DFT (LDA) run on rhombohedral ZnNiTe2 (space group #160) finished: V/N = 23.8 Å^3/atom
DFT-PBEsol run on rhombohedral MgCdSSe (space group #160) finished: lowest q = 0 optical phonon frequency ν_opt (minus sign if imaginary) = 53.59 cm⁻¹
PBE+D3(BJ) run on 1T-HfS2 (space group P-3m1), -2.4% biaxial strain in the (0001) plane finished: total energy per atom referenced to zero strain = 14.29 meV per atom, mean biaxial stress (tension positive) = -4.500 GPa
PBE+D3 run on anti-Ruddlesden-Popper Ca4Sb2O (space group #139), (001)-plane biaxial strain: +1.6% finished: electron effective mass = 0.23 m₀
r²SCAN+D3(BJ)+SOC run on cubic magnesium telluride (MgTe) (space group #225), uniaxial strain ε = +2% along [111] finished: total energy per atom referenced to zero strain = 2.723 meV per atom, uniaxial stress (tension positive) = 1.700 GPa
MACE-MPA-0 (machine-learned potential) run on rhombohedral lanthanum aluminum oxide, uniaxial strain ε = +2.25% along [11-20] (remark: without LO-TO splitting) finished: top zone-centre optical mode = 703 cm⁻¹
DFT-r2SCAN run on Ag2PbO2 (space group C2/c), -3% biaxial strain in the (001) plane finished: calculated energy gap = 1.46 eV
DFT-PBEsol run on orthorhombic VRb2PAs (space group #71), under 3 GPa finished: V/N = 24.9 Å^3/atom
DFT-PBEsol run on NaCl-type rubidium bromide finished: V/N = 40.1 Å^3/atom [experiment: volume 40.65 Å³/atom (diffraction)]
rev-vdW-DF2 run on trigonal MoTaSe3Te (space group #156), uniaxial strain ε = -1.5% along [1-100] finished: V/N = 22.3 Å^3/atom
PBE+U run on tetragonal NiEu2Si12 (space group #125) finished: maximum spin magnetic moment on a single atom = 6.700 μB
DFT-r2SCAN run on HfSn3Se6S2, sheet, +0.75% biaxial strain in its plane finished: EA = 5.88 eV